Calculated properties

At the GGA-PBE level, Tl3AsSe2S [Cm, no. 8] (uniaxially strained by +1.6% along [001], zero transverse strain) (remark: without LO-TO splitting) shows a top optical phonon of 324 cm⁻¹.
At the GGA-PBE level, In2ScAlO6 [Cm] (-3% uniaxial strain along [100], other dimensions held) shows a mean distance to the nearest neighbour of 1.977 Å, a shortest distance from Al to its first shell of neighbours of 1.803 Å and a longest distance from Al to its first shell of neighbours of 2.220 Å.
At the WC level, Ge2ZrTiO6 [P4mm, no. 99] (remark: doubtful: it includes the strain energy of another functional's geometry) shows an energy of formation of -2.27 eV per atom.
According to r²SCAN, 6H-SiC [P6_3mc, no. 186] has a lattice constant a of 3.078 Å, a lattice constant c of 15.10 Å, a density of 3.224 g/cm³, a mean distance to the nearest neighbour of 1.885 Å and a shortest distance from Si to another atom of 1.884 Å. Experimentally, SiC (P63mc) has a = 3.081, c = 15.117 Å (6H, 297 K, Debye-Scherrer) and a density of 3.2 g/cm³ (α (6H)).
According to PET-OMat-S (machine-learned potential), CuAl7 [C2/m, no. 12] (biaxial ε∥ = -3.6%, (001) plane) has a volume of 15.2 Å³ per atom.
At the LDA level, InGa3O6 [R3, no. 146] shows a mean electron mass of 0.22 electron masses.
According to HSE06+SOC, fluorite CdF2 [Fm-3m, no. 225] has a theoretical band gap of 4.98 eV. Experiment gives it a band gap of 7.8 eV (an indirect gap, at an unstated temperature).
At the GGA-PBE level, Na2MgMn3O8 [R-3m, no. 166] shows a net moment of 0.64 μB per atom.